DFT results

When Pb₂ZrTiO₆ [P4mm] is calculated with DFT (PBEsol), the volume per atom is 13.5 A^3/atom.
When TiHfSi₄ [F222] is calculated with PET-MAD-S 1.6 (machine-learned potential), the volume per atom is 15.1 A^3/atom.
When Pb₂Au₃Sb₃O₈ [R32] is calculated with SevenNet-0 (machine-learned potential), the volume per atom is 16.3 A^3/atom.
We ran DFT (PBEsol) on Y₂Sc₃N₅ [R-3m] and found that its volume per atom is 12.4 A^3/atom.
When MnZnO₂ [P-6m2] is calculated with DFT (PBEsol) (remark: not the ground state), the volume per atom is 11.9 A^3/atom.
When ZrNb₃C₄ [R-3m] is calculated with PET-OMAD-S (machine-learned potential), the volume per atom is 11.4 A^3/atom.
We ran MACE-MPA-0+D3(BJ) (machine-learned potential) on HfZrGe2O8 [I-4] (-3% biaxial strain in the (001) plane) and found that its volume per atom is 10.2 A^3/atom.
When Ca₂BiNbO₆ [I4/m] is calculated with DFT (r2SCAN), the volume per atom is 14.1 A^3/atom.
When In₂Ga₃P₂As₃ [Imm2] (ε_[001] = -3%, uniaxial) is calculated with CHGNet 0.3.0 (machine-learned potential), the volume per atom is 24.5 A^3/atom.
We ran DFT (PBE) on alpha-GaPO₄ [P3₁21] and found that its volume per atom is 13.6 A^3/atom. Experimentally, GaPO4 (P3121) has a volume of 12.74 Å³/atom (293 K, diffraction).
When L21 LaCu₂In (ε_[111] = -4.5%, uniaxial) is calculated with WC, the volume per atom is 18.9 A^3/atom. Experiment gives unstrained LaCu2In (Fm-3m) a volume of 20.04 Å³/atom (diffraction).
When Cu2S [P43212] is calculated with DFT (r2SCAN), the volume per atom is 14.6 A^3/atom. Experiment gives it a volume of 15.02 Å³/atom (diffraction).
When ZnO is calculated with LAK, the volume per atom is 12.3 A^3/atom. As measured, ZnO (P63mc) has a volume of 11.90 Å³/atom (293 K, diffraction).
We ran PET-OMat-S (machine-learned potential) on PbSn₃Se₈ [Cmmm] and found that its volume per atom is 29.7 A^3/atom.
When Sc4CN3 [Pm-3m] is calculated with DFT (LDA), the volume per atom is 11.2 A^3/atom.
We ran DFT (PBEsol) on BaCaTi₂O₆ [I-42m] and found that its volume per atom is 11.9 A^3/atom.